First-principles data

Formula & Space group & Functional & Average volume per atom [Å³/atom] & measured \\
\hline
BaCu$_{4}$S$_{4}$ & P$\bar{3}$m1, trigonal & r²SCANh & 18.3 & - \\
scheelite-type europium(II) molybdate & - & r²SCAN+U+rVV10 & 13.4 & - \\
LuCo$_{3}$NiB & P6/mmm, hexagonal & r²SCAN+rVV10 & 11.7 & - \\
cubic antiperovskite Ca$_{3}$PN & - & HSE & 20.8 & volume 21.16 Å³/atom (diffraction) \\
Pt$_{2}$Te$_{3}$ & R$\bar{3}$m, rhombohedral & rev-vdW-DF2 & 24.2 & volume 23.54 Å³/atom (diffraction) \\
HfCoZn & Cmcm & r²SCAN & 14.8 & - \\
Fe$_{4}$Al$_{3}$Si & I4/mmm, tetragonal & r²SCAN & 11.7 & - \\
boron nitride & Fmm2, orthorhombic & r²SCAN+D4 & 9.0 & BN (F-43m): volume 5.91 Å³/atom (diffraction) \\